Simulation summary

V2Te2O9 (space group Fdd2) by HSE06 => static dielectric constant κ 16
double perovskite Ca₃TeO₆ by Meep, on r²SCAN+rVV10 with the gap of HSE06 => flat-lens zone efficiency η under 532 nm illumination 18.3 %
ScNb₂B₆(30-32) (space group P6/mmm) by r2SCAN => work function 4.2 eV
CsSeH (space group R3m) by HSE06+D3 => V/N 31 A^3/atom
AlThSbO₆ (space group P312) by phonons at Γ and the response to a field (r²SCAN) => static dielectric constant εs (AMSET input) 14.7, effective polar optical phonon energy 65 meV
Gd₆WO₁₂ (space group R-3) by Boltzmann equation in r²SCAN => off-diagonal fraction κOD/κL at room temperature (BTE, r2SCAN) 11.02 %, mean fractional phonon linewidth ⟨Γ/ω⟩ at room temperature from r²SCAN 2.6 %
SrIn₂O₄ (space group Pnma) by r²SCAN+rVV10 => volumetric mass density 6.88 g cm⁻³, energy relative to the most stable decomposition products -80 meV per atom, atomization energy per atom 4.98 eV atom⁻¹
CaMg₂Cu₉ (space group P6₃/mmc) by r2SCAN => second-highest principal plasma energy divided by the highest 0.70, solar absorptance of a flat surface 21 %, visible light transmission (VLT) at 10 nm film thickness 38 %, negative of the ratio of the real to the imaginary part of the permittivity at 633 nm 1.58, spectral reflectance at 633 nm 77 %, absolute reflectance anisotropy between polarizations at 633 nm 6 points
Sc₂WC₂ (space group C2/m) by r2SCAN => shear modulus of elasticity 110 GPa, Young's modulus 267 GPa
MoSe₂ (space group R3m) by full matrix elements in PBEsol, on HSE06's bands (remark: not converged) => mobility of electrons from a full-matrix-element calculation 450 cm²/Vs
YPd (space group Pnma) by r2SCAN => V/N 22 A^3/atom
MoRuBe (space group Pnma) by r²SCAN+rVV10 => second-highest principal plasma energy divided by the highest 0.81, solar absorptance of a flat surface 38 %, visible light transmission (VLT) at 10 nm film thickness 8 %, negative of the ratio of the real to the imaginary part of the permittivity at 633 nm 0.00, spectral reflectance at 633 nm 63 %, absolute reflectance anisotropy between polarizations at 633 nm 4 points
CuMgVO₄ (space group Cmcm) by DD-r²SCANH with spin-orbit coupling => offset of the lowest direct gap above the band gap computed with DD-r²SCANH 0.19 eV
Ba3ZnGa (space group Cmcm) by r²SCAN+rVV10 => shear modulus of elasticity 11 GPa, Young's modulus 28 GPa
ScNi₂(211) (space group Fd-3m), non-spin-polarized by r2SCAN => work function 3.9 eV
CdAlSbSe (space group R3m) by r2SCAN => volumetric mass density 4.87 g cm⁻³, energy relative to the most stable decomposition products -27 meV per atom, atomization energy per atom 2.98 eV atom⁻¹
V3Re (space group Fm-3m), gap: HSE06 by r²SCAN, with independent particles => thickness needed to block 193 nm light to OD 3 40 nm, refractive index n of the film at 193 nm 0.75, extinction coefficient κ of the film at a wavelength of 193 nm 2.83
YAlC (space group Cmcm) by r2SCAN => volumetric mass density 4.32 g cm⁻³, energy relative to the most stable decomposition products 5 meV per atom, atomization energy per atom 5.62 eV atom⁻¹, DOS at EF 0.12 per eV per atom
Sc₁₂Co₆Sn (space group Im-3) by r2SCAN => shear modulus of elasticity 44 GPa, Young's modulus 112 GPa
Y₂Te₃ (space group Fddd) by strained cells' stresses (r²SCAN+rVV10) => longitudinal elastic modulus (AMSET input) 66 GPa
Y3GaS2 (space group C2/m), temperature: 300 by Boltzmann equation in r²SCAN => average relative linewidth ⟨Γ/ω⟩ at room temperature from the r2SCAN phonon Boltzmann equation 0.80 %
Mg₃CdTe₄ (space group P-4m2) by r²SCAN+rVV10 => formation energy per atom -0.9 eV atom⁻¹
Zr5Os (space group C2/m), (101) surface by r2SCAN => E_surf 1.6 J m⁻²
stannite Cu₂ZnGeS₄ (space group I-42m) by Boltzmann equation in r²SCAN => relative coherence contribution to the lattice thermal conductivity at room temperature (r2SCAN) 1.78 %, κph anisotropy ratio (max/min, 300 K, r2SCAN-BTE) 1.15, minimum over directions of the lattice thermal conductivity κl at room temperature from r2SCAN Boltzmann transport 8.39 W/m-K, mean fractional phonon linewidth ⟨Γ/ω⟩ at room temperature from r²SCAN 2.4 %, average lattice thermal conductivity at room temperature from the Boltzmann transport equation with r2SCAN 9.20 W/m-K
HoRh₂Ge₂(105) (space group I4/mmm) by r2SCAN => work function 4.0 eV
HfTi₃N (space group Pmn2₁) by r²SCAN+rVV10 => B0 147 GPa
RuO₂ (space group P4₂/mnm) by r2SCAN => V/N 10 A^3/atom; vs experimental value: volume 10.45 Å³/atom (diffraction)
B₂AsP (space group I-42d) by HSE06+D3 => V/N 12 A^3/atom
CuCd₂InS₄ (space group I-42m) by HSE06 => computed band gap 1.5 eV
Y₃Mg₂Ru (space group P4/mmm), spin-orbit: if heavy by r2SCAN => line resistivity at 8 nm linewidth and 300 K (square cross-section, r2SCAN with any spin-orbit coupling correction) 43.7 micro-ohm cm
TmZrN₂ (space group R-3m) by r2SCAN => r2SCAN pairing gap variation over the Fermi surface, with spin-orbit correction if any 37 %, London magnetic penetration depth of the defect-free crystal (r2SCAN plus any SOC correction) 38 nm, intrinsic coherence length ξ0 (r²SCAN, SOC-corrected where applicable) 336 nm, electron–phonon coupling constant times mean square phonon energy (r2SCAN, including any spin–orbit correction) 966 meV², ω_log 35.8 meV
CoPtF₆ (space group R-3), temperature: 300, mass of: Pt, mass: 59.0 by Boltzmann equation in r²SCAN, with Pt's mass set to 59 (remark: without scattering by spins) => r2SCAN lattice thermal conductivity κ_lat in the b direction at room temperature from the Boltzmann transport equation with one element's mass altered 8.66 W/m-K, r²SCAN Boltzmann transport lattice thermal conductivity κ_lat along c at room temperature with an artificial mass for one element 13.43 W/m-K